(102) orthorhombic molybdenum digermanide surface; r2SCAN; work function 4.5 eV
YInTe3 in Cmc21; r²SCAN+rVV10; bulk modulus 25 GPa
BeGeAsP in Cc; AFQMC on cohesion (against r²SCAN); correction by AFQMC to the cohesive energy 0.04 eV per atom
CuMg2InSe4 in I-42m; HSE06; computed band gap 1.9 eV
TiHoO₃Cl in C2/m; r²SCAN+rVV10; volume 15 Å³/atom
Sr2CeO4 in Pbam, gap: HSE06, wavelength: 589, thickness: 500; r²SCAN+U with independent particles and HSE06's gap; spread of the onset of absorption between polarisations 0.14 eV; absorption coefficient at 589 nm 0.00 per μm; limiting solar efficiency of a film 500 nm thick 0.0 %; electronic permittivity by independent particles 3.73; Abbe number 29.5
marshite (copper monoiodide); r2SCAN; volume 27 Å³/atom; vs observed: volume 27.74 Å³/atom (diffraction)
NbVCl6 in P-31m; r²SCAN+U+rVV10 (remark: the magnetic order is undecided); net magnetic moment 0.2 μB/atom
In₂GeTe in I4̄2d; r²SCAN+rVV10; bulk modulus 45 GPa
NdNi4Al6 in P-6m2; r2SCAN; volume 15 Å³/atom
V₂NaO₅ in Pmmn; r2SCAN; net magnetic moment 0.0 μB/atom
wurtzite gallium monoarsenide; r2SCAN; energy to give off solid As 0.89 eV per As atom; mass that the first step gives off as As 51.8 %
YAsO in P4/nmm; r²SCAN+rVV10; bulk modulus 119 GPa
Ti5In2Sb in I4/mcm; r²SCAN+rVV10; largest atomic moment 0.84 μB; magnetisation 0.00 T; size of the spin polarisation at Fermi level 0.00 %
FeSiB in C2/m, double counting: fixed, kelvin: 600; r²SCAN+DMFT at 600 K with a fixed double counting; magnetic ions' share of the states at the poorer edge of the gap by DMFT, taken as 0 if there is no gap or a wide band sets it 0.00 %
KSnS3 in P-1; G₀W₀@r²SCAN; computed excess of the least direct gap over the band gap by G0W0, before the exciton 0.15 eV